{"compound": "osmium dioxide", "space_group": "P42/mnm", "method": "r2SCAN", "cell volume per atom [Å3/atom]": 10.6, "measured": "volume = 10.75 Å³/atom (diffraction)"}
{"compound": "PtNiSi4", "space_group": "R-3m", "method": "LAK", "mean density of states in a window of roughly ±0.2 eV centred on E_F [states/eV per atom]": 0.305}
{"compound": "Al3PAsSb", "space_group": "Imm2", "method": "PET-OMAD-S (machine-learned potential)", "cell volume per atom [Å3/atom]": 23.9}
{"compound": "Hf2ZrC2N", "space_group": "P3m1", "method": "PBEsol", "cell volume per atom [Å3/atom]": 12.1}
{"compound": "α-quartz germanium oxide", "method": "PBEsol", "cell parameter a [Å]": 4.987, "lattice parameter c [Å]": 5.691, "ρ [g cm⁻³]": 4.253, "measured": "a = 4.99, c = 5.65 Å (α, quartz type (C8)), density = 4.28 g/cm³ (hexagonal quartz-like)"}
{"compound": "rock-salt NbC", "space_group": "Fm-3m", "method": "PBEsol", "mean density of states in a window of roughly ±0.2 eV centred on E_F [states/eV per atom]": 0.362, "mean carrier speed at the Fermi energy [10⁵ m/s]": 8.192, "Drude plasma energy ħω_p averaged over directions [eV]": 7.559, "direction-averaged resistivity scaling figure of merit (ρ_0λ) [10⁻¹⁶ Ω m²]": 7.122}
{"compound": "half-Heusler YNiSb", "system": "+3% [001] uniaxial strain", "method": "PBEsol", "cell volume per atom [Å3/atom]": 20.9, "measured": "unstrained YNiSb (F-43m): volume = 20.96 Å³/atom (diffraction)"}
{"compound": "cubic BaCl2", "space_group": "Fm-3m", "method": "PET-OMAD-S (machine-learned potential)", "bulk modulus K [GPa]": 32, "measured": "BaCl2 (Pnma): bulk modulus = 47.2 GPa"}
{"compound": "rock-salt CaSe", "space_group": "Fm-3m", "method": "GLLB-SC", "directionally averaged hole effective mass (harmonic mean) [m₀]": 0.476}
{"compound": "Al4AsP3", "space_group": "P-43m", "method": "r2SCAN", "formation energy [eV atom⁻¹]": -0.72}
{"compound": "Hf2Pd", "space_group": "I4/mmm", "system": "fixed Hf2Au cell", "method": "PBE", "mean density of states in a window of roughly ±0.2 eV centred on E_F [states/eV per atom]": 0.782, "mean carrier speed at the Fermi energy [10⁵ m/s]": 3.816}
{"compound": "Ir2CS", "space_group": "P63/mmc", "method": "PET-OMat-S (machine-learned potential)", "cell volume per atom [Å3/atom]": 13.2}
{"compound": "magnesite (magnesium carbonate)", "space_group": "R-3c", "system": "+1.6% isotropic strain within the (10-10) plane", "method": "LDA", "E_strain [meV per atom]": 3.268, "mean in-plane stress (negative in compression) [GPa]": 3.487}
{"compound": "zinc-blende ZnS", "space_group": "F-43m", "system": "-1.2% isotropic strain within the (001) plane", "method": "PBEsol", "remark": "without LO-TO splitting", "maximum zone-center phonon frequency (no LO-TO splitting) [cm-1]": 288, "measured": "unstrained ZnS (F-43m): highest zone-centre phonon = 278 cm⁻¹ (at 16 K, by Raman scattering)"}
{"compound": "Ti4V2CN", "space_group": "P-3m1", "method": "r2SCAN", "cell volume per atom [Å3/atom]": 13.0}
{"compound": "GaBAsSb", "space_group": "R3m", "system": "+0.8% biaxial strain in the (0001) plane", "method": "PBEsol", "elastic stiffness constant C33 [GPa]": 186.3, "elastic stiffness constant C44 [GPa]": 48.93, "E_strain [meV per atom]": 1.298, "mean in-plane stress (negative in compression) [GPa]": 1.530, "Poisson's ratio (Voigt–Reuss–Hill average)": 0.206, "longitudinal sound speed in the polycrystalline material [km s⁻¹]": 5.251}
{"compound": "D022-TiGa3", "space_group": "I4/mmm", "method": "PET-OMAD-S (machine-learned potential)", "bulk modulus K [GPa]": 105}
{"compound": "BeZnS2", "space_group": "P-4m2", "system": "-1.2% [001] uniaxial strain", "method": "PBEsol", "directionally averaged hole effective mass (harmonic mean) [m₀]": 0.429, "Voigt–Reuss–Hill shear modulus [GPa]": 46.56, "VRH-averaged elastic modulus E [GPa]": 119.1, "elastic stiffness constant C11 [GPa]": 158.0, "elastic stiffness constant C12 [GPa]": 38.30}
{"compound": "HfRh3", "space_group": "Pm-3m", "system": "-3.6% biaxial strain in the (001) plane", "method": "r2SCAN", "resistivity–mean free path product in the basal plane [10⁻¹⁶ Ω m²]": 6.847, "product of resistivity and electron mean free path along the c direction [10⁻¹⁶ Ω m²]": 7.447, "E_strain [meV per atom]": 48.63, "mean in-plane stress (negative in compression) [GPa]": -15.09}
{"compound": "zinc-blende gallium(III) phosphide", "system": "(001) biaxial strain, ε_∥ = +1%, ε_⊥ = 0", "method": "PBE", "CBM effective mass [m₀]": 0.34, "measured": "unstrained GaP (zincblende, F-43m): electron mass = 0.35 m_e"}
{"compound": "osbornite (titanium mononitride)", "method": "GFN1-xTB (tight binding)", "remark": "without LO-TO splitting", "maximum zone-center phonon frequency (no LO-TO splitting) [cm-1]": 286}
{"compound": "ordered In0.5Sc0.5N", "space_group": "P-4m2", "method": "PBEsol", "bulk modulus K [GPa]": 141}
{"compound": "elpasolite K2NaInF6", "method": "PBEsol", "bulk modulus K [GPa]": 43}
{"compound": "w-BN", "space_group": "P63mc", "system": "+1.6% biaxial strain in the (11-20) plane, other dimensions held", "method": "PBEsol", "average nearest-neighbor distance [Å]": 1.569, "minimum first-shell coordination distance d_min of B [Å]": 1.569, "longest B–neighbour distance in the first coordination sphere [Å]": 1.601}